crystal & symmetry & case & experimental value & method & volume [Å³/atom] \\
\hline
tetragonal Ga₃CuBa & I4mm & (001) biaxial strain, ε = +1.6% & - & r2SCAN meta-GGA & 22 \\
Ta2PdSi2 & P4/mbm & - & - & BEEF-vdW & 15 \\
triclinic AuKS₂O₈ & P1̄ & - & AuKS2O8 (C2/c): volume = 13.87 Å³/atom (diffraction) & MACE-MPA-0 (machine-learned potential) & 16 \\
SnGe11 & C222 & -0.5% biaxial strain in the (010) plane & - & GFN1-xTB (tight binding) & 25 \\